DFT results

MoW2Co (space group Ama2, orthorhombic) was studied in PBEsol, where its volume equals 14.3 Å³ per atom.

indium orthoniobate (space group P21212, orthorhombic) was studied in LDA, where its volume equals 11.9 Å³ per atom. When InNbO4 (P2/c) is measured, the volume is 11.96 Å³/atom (diffraction).

Within mBEEF, CdHg3SeTe3 (space group Amm2) is found to have a volume of 33.5 Å³ per atom.

Ta2NbGe6 (space group C222) was studied in r2SCAN, where its volume equals 16.1 Å³ per atom.

Within HSE06, AgBSe2 (space group I-42d, tetragonal) is found to have a volume of 19.1 Å³ per atom.

B2NP (space group Pmn21, orthorhombic) was studied in r2SCAN, where its volume equals 8.6 Å³ per atom.

Within r2SCAN, Ta4SnC2P (space group P-6m2, hexagonal) is found to have a volume of 14.6 Å³ per atom.

Within PBEsol, ScNbO4 (space group C2/m) is found to have a volume of 13.6 Å³ per atom.

Within optB88-vdW, Ca2Pt5AuAl4 (space group Cmmm, orthorhombic) is found to have a volume of 18.3 Å³ per atom.

Within PBEsol, TiRuPt (space group P63/mmc, hexagonal) is found to have a volume of 14.5 Å³ per atom.

Within HISS, RbBe2F5 (space group C2, monoclinic) is found to have a volume of 14.8 Å³ per atom. In experiments on RbBe2F5 (P1), the volume is 14.31 Å³/atom (diffraction).

Sr6SnPbNF (space group F-43m, cubic) was studied in r2SCAN, where its volume equals 28.6 Å³ per atom.

Within PBEsol, Y6In2GaP3 (space group C2/m, monoclinic) is found to have a volume of 24.6 Å³ per atom.

Cd2HgZnS4 (space group P3m1) was studied in Stillinger-Weber (force field), where its volume equals 23.5 Å³ per atom.

Within PBEsol, hafnium monosilicide (space group Fm-3m, cubic) is found to have a volume of 18.6 Å³ per atom. As measured, HfSi (Pnma) has a volume of 16.97 Å³/atom (diffraction).

Within PET-MAD-S 1.6+D3(BJ) (machine-learned potential), Ca2SeF2 (space group Fmmm) is found to have a volume of 17.4 Å³ per atom.